formula & symmetry & system & theory & remark & result & lab value \\
\hline
HfTa$_{3}$C$_{3}$ & R3m & tungsten at the tantalum position (site 3 of 3), 1 out of 12 & HSE06 & - & density of states within about 0.4 eV of the Fermi level 0.289 states/eV per atom & - \\
TaMoSi(10$\bar{1}$0) slab & P$\bar{6}$2m & film 11.9 angstroms in thickness & HSE06 & doubtful: it includes the strain energy of another functional's geometry & surface energy 3.0 J/m2 & - \\
AcTlSe$_{2}$(11$\bar{2}$0) slab & R$\bar{3}$m & film 4.5 angstroms in thickness & HSE06 & - & surface energy 0.4 J/m2 & - \\
Ba$_{2}$Zn(101) slab & I4/mcm & film 13.7 angstroms in thickness & PBEsol & - & surface energy 0.4 J/m2 & - \\
Ba$_{3}$Al$_{2}$O$_{6}$ & I4/mmm & - & r2SCAN0 & - & calculated band gap 4.0 eV & - \\
Mn2FeGa & F-43m & - & HISS & - & net moment 2.6 μB/atom & Mn2FeGa (tetragonal Heusler (D0_22-type), I4/mmm): saturation moment per atom = 0.1775 μB (5 K, magnetometry) \\
WO$_{2}$F$_{2}$ & Cc & two-dimensional structure, 1-layer & r2SCAN+rVV10 & - & ionization energy 9.2 eV & - \\
Ca2NiWO6 & P21/c & S substituting for O (site 3 of 3), 1 in 24 & AK13 & - & net spin moment of the cell 8.001 μB; largest spin moment on one atom 1.682 μB & - \\